Simulation summary

- Mo3WS4Te4 (Pmm2, orthorhombic), neutral Te monovacancy (VTe) (next to 3 Mo), 24-atom supercell: vdW-DF2 theoretical E_gap (HOMO-LUMO) 0.000 eV
- Hf3S (I-4, tetragonal): AM05 near-Fermi-level density of states (DOS, window half-width ≈ 0.4 eV) 0.692 states/eV per atom
- Sr2PdGa10 (I4/mmm), (101) surface, 4.3 Å film: HSE06 (remark: doubtful: it includes the strain energy of another functional's geometry) surface energy σ 0.85 J/m²
- Na3NbSe4 (I-43m), (001) surface, 14.7 Å film: PET-OMAD-S (machine-learned potential) surface energy σ 0.21 J/m²
- SnCu2SiF12 (P-1, triclinic): r2SCAN E_f -2.57 eV/atom
- Zr2PdZn2 (P4/mbm), neutral Zn-on-Pd antisite, 30-atom cell, from the pure elements: WC (remark: doubtful: it includes the strain energy of another functional's geometry) defect formation energy 0.75 eV
- AgTi3Te6 (R-3, rhombohedral), (11-20) face, thickness t = 6.6 Å: HSEsol (remark: doubtful: it includes the strain energy of another functional's geometry) surface energy σ 0.48 J/m²
- InBaLiCl6 (P312, trigonal), Se dopant on a Cl site (SeCl), Se doping level: 16.7%: r2SCAN unit-cell edge length c 5.769 Å, average distance from the impurity site to the 2 nearest atoms 2.738 Å, relative variation of the volume per atom -5.034 %
- NiZrGeAs (P4/nmm), (100) surface, 3.7 Å film: GAM (remark: doubtful: it includes the strain energy of another functional's geometry) surface energy σ 1.27 J/m²
- AuY2Mg, (110) slab, thickness of about 8 Å, with substitution of the outermost Au by Cu: PBEsol vacuum work function 3.49 eV
- NaBaScSi2O7 (P21/m): r2SCAN+D3(BJ)-ATM E_f -3.24 eV/atom
- GaMg2 (R32, rhombohedral), neutral Mg monovacancy (VMg) (next to 4 Ga and 8 Mg), 24-atom supercell: r2SCAN mean radial shift ⟨Δr⟩ of the defect's first neighbours (negative if inward) -0.049 Å, maximum displacement of a host atom from its unrelaxed position 0.205 Å
- MnP-type WP (Pnma), (010) surface, 9.7 Å film: HSE06 theoretical VBM–CBM gap 0.00 eV [experimental value: bulk WP (Pnma): band gap 0 eV (a metal, no gap)]
- In2Ag8Mg (C2/m, monoclinic): SevenNet-0 (machine-learned potential) volume per atom 19.0 A^3/atom
- SrLa5In6 (Immm), (100) surface, 8.3 Å film: r2SCAN+SOC (remark: doubtful: it includes the strain energy of another functional's geometry) surface energy σ 0.80 J/m²
- PuI3 (Cmcm, orthorhombic), two-dimensional crystal, 1L: HSE06+D3(BJ) largest on-site spin moment 4.918 μB
- ZnCo2V2 (P4/mbm, tetragonal): MACE-MPA-0 (machine-learned potential) C44 57.13 GPa, ν_VRH 0.341, longitudinal acoustic velocity (polycrystalline average) 5.630 km/s, transverse acoustic velocity vT in polycrystalline form 2.765 km/s, Debye temperature derived from elastic moduli 400.3 K
- RhTa (Pmma, orthorhombic): vdW-DF3-opt2 near-Fermi-level density of states (DOS, window half-width ≈ 0.4 eV) 0.820 states/eV per atom
- Ta2TiGe3Si3 (C2, monoclinic), (001) face, thickness t = 6.7 Å: LDA theoretical VBM–CBM gap 0.00 eV
- ZrHf3N2 (C2/m, monoclinic), neutral H interstitial defect (H_i), 36-atom host supercell, chemical potentials taken from the elemental phases: HSE06 (remark: doubtful: it includes the strain energy of another functional's geometry) defect formation energy -1.18 eV
- GeSi15 (R3), neutral Si vacancy (site 6 of 7), 32-atom cell: v2-sregTM near-Fermi-level density of states (DOS, window half-width ≈ 0.4 eV) 0.178 states/eV per atom
- Zn3Mo (P6_3/mmc, hexagonal), (0001) face, thickness t = 15.5 Å: PBEsol surface energy σ 1.88 J/m²
- IrIBr2 (C2): RS-DDH+SOC theoretical VBM–CBM gap 2.54 eV
- InBiAg2S4 (Pmn2_1, orthorhombic), Cl dopant on a S site (ClS) (site 2 of 3), Cl doping level: 12.5%: HSE06 theoretical widest DOS gap near the Fermi level EF 1.432 eV, theoretical E_gap (HOMO-LUMO) 0.000 eV